Computed values

Within DFT-PBEsol, the Mo-Cu-Zn compound MoCuZn2 in P4/mmm, tetragonal is found to have a ⟨ρλ⟩ (orientational average) of 10.52 10⁻¹⁶ Ω m², a ρ0λ within the basal plane of 9.836 10⁻¹⁶ Ω m², a (ρλ)_c of 12.24 10⁻¹⁶ Ω m², a Poisson's ratio (Voigt–Reuss–Hill average) of 0.369, an isotropic aggregate VP of 5.023 km s⁻¹ and a polycrystalline shear wave velocity of 2.287 km s⁻¹.

ZrNbRuC in P63mc was studied in DFT-PBEsol, where its electron-phonon resistivity at 300 K equals 62.2 μΩ·cm.

Ag2ZnPbTe4 in I-42m (at 3 GPa) was studied in DFT (r2SCAN), where its lowest zone-centre optic mode frequency (negative when imaginary) equals 21.97 1/cm.

CaAu4ZnIn in I-4m2 was studied in DFT-PBEsol, where its C33 equals 177.3 GPa, its C44 equals 16.33 GPa, its Poisson's ratio (Voigt–Reuss–Hill average) equals 0.396, its isotropic aggregate VP equals 3.300 km s⁻¹, its polycrystalline shear wave velocity equals 1.369 km s⁻¹ and its ΘD (elastic) equals 172.9 K.

strontium orthotitanate in Pbam, orthorhombic was studied in G0W0+BSE, where its binding energy of the first direct exciton equals 0.801 eV, its E_opt (first bright exciton) equals 3.892 eV and its n_BSE(589 nm) equals 2.183.

Within DFT (r2SCAN), Mg4ZnAl in I422 is found to have a 300 K lattice-scattering resistivity in the basal plane of 8.638 μΩ·cm, a c-axis ρe-ph at room temperature of 7.355 μΩ·cm, an electron-phonon coupling strength λ of 0.346 and an electron mean free path at room temperature of 14.96 nm.

Within DFT (r2SCAN), Ti3WPd2 in Cmmm (at 1.5 GPa) is found to have a V/N of 15.5 Å³/atom.

ordered Sr0.5Ca0.5Cu in Amm2, orthorhombic was studied in DFT (r2SCAN), where its V/N equals 26.0 Å³/atom.

copper metavanadate in P-1, triclinic (under uniaxial strain of -0.5% in the [001] direction) was studied in hybrid DFT (HSE06), where its total magnetic moment per atom equals 0.11 Bohr magnetons per atom.

TaNbW2 in P2/m was studied in DFT (r2SCAN), where its lattice constant a equals 2.804 Å, its cell parameter along the b axis equals 4.549 Å, its c-axis length equals 5.335 Å, its D_calc equals 15.89 g/cm³, its mean nearest-neighbor separation equals 2.784 Å and its cell angle beta (conventional cell) equals 99.88 deg.

Sr2CrO2Cl2 in I4/mmm, tetragonal was studied in DFT-PBEsol (remark: not the ground state), where its harmonic mean of the directional hole effective masses equals 1.960 mₑ, its isotropic shear modulus μ (Hill approximation) equals 40.40 GPa, its Young's modulus (Voigt–Reuss–Hill average) equals 100.8 GPa, its C11 equals 176.6 GPa, its C12 equals 52.74 GPa and its C13 equals 33.38 GPa.

Within hybrid DFT (HSE06), gamma′-trinickel aluminide in Pm-3m, cubic (under uniaxial strain of +2% in the [001] direction) is found to have a DOS near EF (about ±0.2 eV) of 0.223 states/eV per atom, a degree of spin polarisation around EF of 19.15 %, a highest spin magnetic moment among all atomic sites of 0.535 Bohr magnetons, an E(ε) − E(0) of 1.674 meV atom⁻¹ and a longitudinal stress in uniaxial tension (+) or compression (−) of 2.567 GPa. Experiment gives unstrained Ni3Al (cubic Cu3Au type (L1_2), Pm-3m) an ordered moment of 0.075 μB (for Ni, magnetisation).